Calculated properties

Compound, Space group, System, Functional, Remark, Result, expt.
SrPdSi3, I4mm, -, DFT-PBEsol, -, elastic stiffness c33 156.8 GPa; elastic stiffness c44 59.73 GPa; VRH Poisson's ratio 0.292; aggregate compressional wave velocity V_P 5.608 km s⁻¹; transverse wave speed c_T in a polycrystalline solid 3.042 km s⁻¹; θ_D^el 384.2 K, "Debye temperature 359 K (polycrystal, calorimetric, low-temperature heat capacity)"
RbKAlF5, Pmmm, -, r²SCAN+D3(BJ)-ATM, -, formation enthalpy -3.5 eV/atom, -
Li2SnGeS4, I-42m, -, DFT-r2SCAN, -, harmonic mean of the directional hole effective masses 0.734 m_e, -
TiNbS3Se, Cm, -, r²SCAN+rVV10, -, density of states within about 0.2 eV of the Fermi energy 0.430 states/eV per atom, -
Ca2LaTaO6, P21/c, -, DFT-r2SCAN, -, mean Ca-site bond distance (CN = 6) 2.445 angstrom, -
NaCaLaBr6, P3, -, DFT-r2SCAN, -, volume per atom 28 Å^3/atom, -
Pt7Ni, Fm-3m, -, WC, -, density of states within about 0.2 eV of the Fermi energy 1.712 states/eV per atom; spin polarization near E_F -25.68 %; largest single-site spin moment (m_max) 0.911 μ_B, -
Hg4Se3Te, R3m, same cell size and shape as Cd4Se3Te, DFT-r2SCAN, -, lowest zone-centre optic mode frequency (negative when imaginary) 14.22 1/cm, -
LaCuGa, Imm2, same cell size and shape as LaPdGa, DFT-HSE06, -, calculated band gap 0.0 eV, -
InGaSe2I2, Cm, "+1.5% biaxial strain in the (010) plane, other dimensions held", HSE06+D3(BJ), -, calculated direct band gap 2.028 eV; strain energy 1.725 meV per atom; mean in-plane stress σ_∥ (positive = tensile) 0.558 GPa, -
fergusonite LaNbO4, C2/c, -2% biaxial strain in the (010) plane, DFT-PBEsol, -, volume per atom 13 Å^3/atom, unstrained LaNbO4 (C2/c): volume 13.95 Å³/atom (diffraction)
MoPt2Ni, P4/mmm, -, MACE-MPA-0 (machine-learned potential), -, formation enthalpy -0.1 eV/atom, -
MgSc2SiN4, I-42m, same cell size and shape as MgGa2SiN4, HISS, -, calculated band gap 4.1 eV, -
Zn2Ge2P2SbAs, P1, +1.6% isotropic strain within the (001) plane, DFT (LDA), -, calculated direct band gap 0.148 eV, -
Al2NP, Pmn2_1, +1.5% isotropic strain within the (001) plane, DFT-r2SCAN, -, strain energy 6.128 meV per atom; mean in-plane stress σ_∥ (positive = tensile) 4.454 GPa, -
SrPt2B2C, I4/mmm, -, DFT-HSE06, -, calculated band gap 0.0 eV, -
PbMg3Se2Te2, Amm2, -, DFT-HSE06, -, calculated direct band gap 2.873 eV; harmonic mean of the directional hole effective masses 0.733 m_e, -
Ba2ScNaO4, P4/mmm, -, MACE-MPA-0 (machine-learned potential), -, volume per atom 19 Å^3/atom, -
Cu2SnTe3, Imm2, -, r²SCAN+SOC, -, density of states within about 0.2 eV of the Fermi energy 0.093 states/eV per atom, -
AuGeAs2, C2/m, +1.5% isotropic strain within the (010) plane, optB88-vdW, -, density of states within about 0.2 eV of the Fermi energy 0.384 states/eV per atom; average Fermi velocity 8.471 10⁵ m/s, -
YTeF, R-3m, -, DFT-HSE06, without LO-TO splitting, highest phonon wavenumber at q = 0 (without LO–TO splitting) 406 1/cm, -
LaSeCl, F-43m, -, DFT-PBEsol, -, median optical transition energy E_med 5.619 eV; VRH Poisson's ratio 0.349; aggregate compressional wave velocity V_P 4.101 km s⁻¹; transverse wave speed c_T in a polycrystalline solid 1.975 km s⁻¹; θ_D^el 218.4 K, -
SrZn2SiAs, I4mm, -, DFT-HSE06, -, volume per atom 21 Å^3/atom, -
BiF3 (bismuth(III) fluoride), Cmcm, -, MACE-MPA-0+D3(BJ) (machine-learned potential), without LO-TO splitting, highest phonon wavenumber at q = 0 (without LO–TO splitting) 426 1/cm, -
Li2HfP2, P-3m1, -, BEEF-vdW, -, volume per atom 17 Å^3/atom, -
HfCo3Zn2, P4/mmm, -, DFT-r2SCAN, doubtful, formation enthalpy -0.1 eV/atom, -
HfRu3N4, Pm-3m, -, PBEsol+SOC, -, magnetization M 0.3 μB/atom, -
Ga2Al5As7, R3m, -, DFT-r2SCAN, -, "lowest zone-centre optic mode frequency (negative when imaginary) 39.48 1/cm; directionally averaged lattice thermal conductivity κ_L at 300 K 42.63 W/(m·K); κ_L (⊥ c, 300 K) 49.44 W/(m·K); c-axis κ_lat at 300 K 28.99 W/(m·K); average lattice thermal conductivity of the isotopically pure crystal at 300 K 43.04 W/(m·K)", -
Pd3Cu5, Cmmm, under uniaxial strain of +0.8% in the [001] direction, DFT-PBEsol, doubtful, density of states within about 0.2 eV of the Fermi energy 0.463 states/eV per atom, -
InGaN2, Cm, -, DFT-r2SCAN, -, lowest zone-centre optic mode frequency (negative when imaginary) 92.07 1/cm, -
AgZnPO4 (silver zinc phosphate), I-4, -, PBEsol+U, without LO-TO splitting, highest phonon wavenumber at q = 0 (without LO–TO splitting) 995 1/cm, -
MgPb4Se3S2, Immm, -, DFT-PBEsol, -, θ_D^el 207.6 K, -